Simulation summary

ScInAlN3 (I4mm, No. 107), uniaxial strain ε = +1% along [110]; GGA-PBEsol; volume: 11 Å³/atom
Ga (Cmce); GGA-PBEsol; volume: 19 Å³/atom [measured: volume = 19.47 Å³/atom (diffraction)]
TaReS2Te2 (P3m1, No. 156); PBE+D3(BJ); volume: 21 Å³/atom
ZrTe2 (P-3m1, No. 164); r²SCAN+rVV10; volume: 31 Å³/atom
monoclinic InGaO3 (C2/m), -1% uniaxial strain along [010]; PBE+D4; volume: 13 Å³/atom [measured: unstrained InGaO3 (P63/mmc): volume = 11.42 Å³/atom (diffraction)]
Si (Ia-3); r²SCAN; volume: 18 Å³/atom [measured: volume = 18.26 Å³/atom (diffraction)]
SbO2 (Fm-3m, No. 225); LAK; volume: 12 Å³/atom [measured: SbO2 (Pna21): volume = 12.81 Å³/atom (diffraction)]
YAgGe (P-62m), -1% uniaxial strain along [11-20]; GGA-PBE; volume: 21 Å³/atom
ReWMo2S8 (P-6m2, No. 187); PBE+D3(BJ); volume: 17 Å³/atom
TaNb2C3 (Immm, No. 71); PET-OMat-S (machine-learned potential); volume: 11 Å³/atom
CoNiCu2 (P3m1, No. 156); PET-OMat-S (machine-learned potential); volume: 11 Å³/atom
HgCuMgO3 (Pmm2, No. 25), under 12 GPa pressure; MACE-MPA-0 (machine-learned potential); volume: 11 Å³/atom
AlBN2 (Cm, No. 8), +0.8% equibiaxial strain in (100); GGA-PBEsol; volume: 9 Å³/atom
TiRuNi2Si8 (Cmmm, No. 65), under 12 GPa pressure; GGA-PBEsol; volume: 13 Å³/atom
RuCo (R-3m, No. 166); PET-OMat-S (machine-learned potential); volume: 13 Å³/atom
W2Se3S (R3m); rev-vdW-DF2; volume: 20 Å³/atom
Hf2SnSiO8 (I-4m2, No. 119), +3% equibiaxial strain in (001); PET-OMAD-S (machine-learned potential); volume: 12 Å³/atom
InSe (F-43m, No. 216); PBE+D3(BJ); volume: 34 Å³/atom
LiZn2O3 (C2/c, No. 15), uniaxial strain ε = -1.6% along [010]; PET-OMAD-S (machine-learned potential); volume: 9 Å³/atom
MnFeCo3Ni3 (P-4m2), -1% biaxial strain in the (001) plane; SevenNet-l3i5 (machine-learned potential); volume: 11 Å³/atom
AlB2As3 (P-3m1, No. 164), under 1.5 GPa pressure; PBE+D3(BJ); volume: 16 Å³/atom
Bi2O2Te (I4/mmm, No. 139); GGA-PBE; volume: 21 Å³/atom
IrCo (R-3m, No. 166); GGA-PBEsol; volume: 12 Å³/atom
Hf3Nb3Al6C10 (P3m1), at 10 GPa; r²SCAN; volume: 11 Å³/atom
Cd5SeTe4 (R3m); DFT-LDA; volume: 31 Å³/atom
Ti4GeC3 (P-43m); GGA-PBE; volume: 15 Å³/atom
Ti6BiSb (P-6m2, No. 187); SevenNet-l3i5 (machine-learned potential); volume: 18 Å³/atom
Al6SiGe (P-6m2, No. 187), uniaxial strain ε = -1.5% along [1-100]; GGA-PBE; volume: 17 Å³/atom
BaSrZr2O6 (P4/mmm, No. 123), uniaxial strain ε = +1.6% along [001]; rigid-ion Morse (force field); volume: 15 Å³/atom
MgGaAlO4 (Imma), +3% biaxial strain in the (001) plane; PET-OMAD-S (machine-learned potential); volume: 10 Å³/atom
Cu2PbSnS5 (P3m1); rev-vdW-DF2; volume: 19 Å³/atom
VSnS3Se (P3m1); PBE+D3(BJ); volume: 21 Å³/atom